DFT results

Calculations on the magnesium cadmium zinc oxide Mg2CdZnO4 in I-42m, No. 121 with PBEsol yield a cell volume per atom of 13 A^3/atom. Calculations on the cadmium mercury zinc sulfide CdHg2ZnS4 in Cm, No. 8 with PBEsol yield a cell volume per atom of 23 A^3/atom. With PET-OMat-S (machine-learned potential), we obtain for L12-ordered Ni3Co (+0.8% biaxial strain in the (001) plane) a cell volume per atom of 11 A^3/atom. In experiments on InP (F-43m), the volume is 25.27 Å³/atom (diffraction). With r2SCAN, we obtain for the indium phosphide InP in P42/mnm, No. 136 a cell volume per atom of 27 A^3/atom. Calculations on CrB-type ScSi (at 2.5 GPa) with HSEsol yield a cell volume per atom of 17 A^3/atom. Calculations on TiZn2Si in P4/mmm with PBEsol yield a cell volume per atom of 14 A^3/atom. Calculations on ordered Ge0.25Si0.75 in P-4m2, No. 115 (at 2 GPa) with GFN1-xTB (tight binding) yield a cell volume per atom of 22 A^3/atom. Measurements on TaNO (P21/c) find a volume of 10.66 Å³/atom (diffraction). Calculations on β-TaNO with PBEsol yield a cell volume per atom of 11 A^3/atom. Calculations on the lanthanum yttrium rhodium carbide La2YRh3C6 in C2, No. 5 with PBEsol (remark: doubtful: it relaxed to a cell whose proportions differ from the given one's by over 8%) yield a cell volume per atom of 14 A^3/atom. With SevenNet-0+D3(BJ) (machine-learned potential), we obtain for O1-NiO2 (+0.8% uniaxial strain along [1-100]) a cell volume per atom of 10 A^3/atom. With r²SCAN+SOC, we obtain for Zr3ON in R-3, No. 148 a cell volume per atom of 14 A^3/atom. With PBEsol, we obtain for Sc2AsS in C2/m a cell volume per atom of 18 A^3/atom.